Simulation summary

We ran r2SCAN on MgFeIrSn (space group #216) and found that its density of states within about 0.2 eV of the Fermi level is 1.312 states/eV per atom, its mean Fermi velocity is 2.546 10⁵ m/s, its spin polarisation near the Fermi level is -67.64 % and its largest spin moment on one atom is 2.587 μB.
When BaSr2Ca3 (space group P4/mmm) is calculated with AM05, the density of states within about 0.2 eV of the Fermi level is 1.512 states/eV per atom.
We ran PBEsol on BAlPSb (space group #115) and found that its density of states within about 0.2 eV of the Fermi level is 0.220 states/eV per atom.
As measured, CrBiO3 (monoclinic distorted perovskite, C2/c) has an ordered moment of 2.55 μB (powder, for Cr, neutron diffraction). We ran r²SCAN+rVV10 on CrBiO₃ (space group #221) (remark: not the ground state) and found that its density of states within about 0.2 eV of the Fermi level is 0.068 states/eV per atom, its spin polarisation near the Fermi level is 82.41 % and its largest spin moment on one atom is 2.434 μB.
When 2H-VTe2 (space group P63/mmc) (on the lattice of TaTe2) is calculated with rVV10, the density of states within about 0.2 eV of the Fermi level is 0.412 states/eV per atom, the spin polarisation near the Fermi level is 8.11 % and the largest spin moment on one atom is 1.073 μB.
We ran PBEsol+U+SOC on GdCoAl₅ (space group #123) and found that its density of states within about 0.2 eV of the Fermi level is 0.272 states/eV per atom, its largest spin moment on one atom is 6.870 μB and its largest orbital moment on one atom, in size is 0.003 μB.
When WRu₂Ni₃Al₄ (space group #99) (uniaxial strain ∥ [110]: +3%, transverse dimensions constant) is calculated with PBEsol, the density of states within about 0.2 eV of the Fermi level is 0.631 states/eV per atom and the uniaxial stress, positive in tension is 9.577 GPa.
We ran PBEsol on D03 Cu₃Sn (under 4 GPa) and found that its density of states within about 0.2 eV of the Fermi level is 0.205 states/eV per atom and its mean Fermi velocity is 12.60 10⁵ m/s.